Calculated properties

Task: estimate the SevenNet-0 (machine-learned potential) result for TiTaC₂ (R3̄m, no. 166) (+1% biaxial strain in the (0001) plane).
Answer: strain energy 2.645 meV/atom and half-trace of the in-plane stress tensor (compression negative) 3.939 GPa

Q: What does GGA-PBEsol give for a two-dimensional crystal of TiBr₃ (+0.75% uniaxial strain along a shortest lattice vector)?
A: The resulting in-plane strain in the transverse direction is -0.127 %.

Task: estimate the RPBE result for ZrNbSi2 (Pmmm).
Answer: DOS within ~0.2 eV of EF 0.580 states/eV per atom and average vF 5.151 10⁵ m/s

Task: estimate the vdW-DF result for BaMg₁₄Ga (Amm2, no. 38) (-0.5% biaxial strain in the (010) plane).
Answer: DOS within ~0.4 eV of EF 0.458 states/eV per atom

Q: What does DFT-LDA give for α-MoO3 (Pnma) (+2% uniaxial strain along [100], other dimensions held)?
A: The strain energy is 0.664 meV/atom and the longitudinal stress in uniaxial tension (+) or compression (−) is 0.882 GPa.

Q: What does PET-OMAD-S (machine-learned potential) give for Ta₂Si₃C₅ (I4̄m2, no. 119) (+0.8% biaxial strain in the (001) plane)?
A: The strain energy is 1.443 meV/atom and the half-trace of the in-plane stress tensor (compression negative) is 2.413 GPa.

Experiment gives BiI (C2/m) an electron mass of 0.15 m_e (2.6e+18 carriers per cm³, in the basal plane, Shubnikov-de Haas cyclotron mass).
Task: estimate the DFT-LDA result for beta-BiI (C2/m).
Answer: electron effective mass 0.12 mₑ

Task: estimate the rigid-ion Morse (force field) result for GeSiO₄ (C2, no. 5) (+3% biaxial strain in the (010) plane, other dimensions held).
Answer: half-trace of the in-plane stress tensor (compression negative) 2.544 GPa

As measured, Ag (Fm-3m) at ambient pressure has a volume of 17.06 Å³/atom (diffraction).
Task: estimate the revPBE result for Ag (at 7.5 GPa).
Answer: cell volume per atom 17.0 A^3/atom

Experiment gives RbAu3Se2 (P-3m1) a volume of 28.17 Å³/atom (diffraction).
Task: estimate the r2SCAN meta-GGA result for RbAu₃Se₂ (P3̄m1, no. 164).
Answer: cell volume per atom 29.7 A^3/atom

Task: estimate the PET-OMat-S (machine-learned potential) result for HfTi7Si8 (Pm).
Answer: enthalpy of formation -0.77 eV per atom

Task: estimate the GGA-PBEsol result for Pt₂AgIn (P4/mmm, no. 123).
Answer: lowest optical-branch frequency at the BZ center (negative for an imaginary mode) 95.39 1/cm

Task: estimate the DFT-LDA result for Hf3V2Se8Te2 (P3m1) (+0.75% uniaxial strain along [1-100]).
Answer: net magnetization 0.15 Bohr magnetons per atom

Q: What does GGA-PBEsol give for Ga₅BAs₆ (P3m1, no. 156)?
A: The ρ is 5.211 g/cm^3, the average nearest-neighbour interatomic distance is 2.361 Å, the unit-cell edge length a is 3.925 Å, the cell length c is 19.32 Å and the average distance from the B site to its 4 nearest neighbors is 2.277 Å.

Measurements on Tc (P63/mmc) find a Poisson's ratio of 0.309 (hcp, polycrystal, 298 K), a longitudinal speed of sound of 6220 m/s (hcp, polycrystal, 298 K), a transverse speed of sound of 3270 m/s (hcp, polycrystal, 298 K) and a Debye temperature of 411 K (A3).
Task: estimate the GGA-PBE result for hexagonal close-packed Tc.
Answer: resistivity–mean free path product in the basal plane 5.659 10⁻¹⁶ Ω m², ρλ along the c-axis 3.887 10⁻¹⁶ Ω m², Voigt-Reuss-Hill Poisson ratio ν_VRH 0.298, longitudinal wave velocity of the polycrystalline aggregate 6.594 km s⁻¹, polycrystalline shear wave velocity 3.540 km s⁻¹ and θD from the mean sound velocity 483.6 K

When LaRhAs (I41md) is measured, the volume is 21.84 Å³/atom (diffraction).
Task: estimate the GGA-PBEsol result for LaRhAs (I41md).
Answer: cell volume per atom 21.4 A^3/atom

Q: What does GGA-PBE give for PbSrZr₂O₆ (P4/mmm, no. 123) (at 12 GPa)?
A: The calculated band gap Eg is 3.26 eV.

Q: What does SevenNet-0 (machine-learned potential) give for BaCaRu2O6 (Imm2)?
A: The cell volume per atom is 12.7 A^3/atom.

Task: estimate the r2SCAN meta-GGA result for HgSbS₂ (P3m1, no. 156).
Answer: calculated band gap Eg 0.00 eV

Task: estimate the rev-vdW-DF2 result for NiPS₃ (C2/m, no. 12).
Answer: net magnetization 0.00 Bohr magnetons per atom

Task: estimate the DFT-LDA result for Co4NiSi10 (R-3m) (-4.5% biaxial strain in the (10-10) plane).
Answer: DOS within ~0.4 eV of EF 0.290 states/eV per atom

In experiments on unstrained InP (F-43m), the band gap is 1.35 eV (300 K).
Task: estimate the GW (G0W0@PBEsol) result for InP (+2% biaxial strain in the (001) plane).
Answer: calculated direct band gap 0.931 eV

Task: estimate the DFT-LDA result for L10 MnPd (P4/mmm, no. 123) (remark: not the ground state; doubtful).
Answer: DOS within ~0.2 eV of EF 0.535 states/eV per atom

Q: What does DFT-LDA give for MnFe₂Pt₄Ni₅ (Pmm2, no. 25) (-1% biaxial strain in the (100) plane)?
A: The maximum first-shell Fe–neighbour separation r_max is 2.661 Å and the perpendicular strain ε⊥ along the (100) normal is 1.219 %.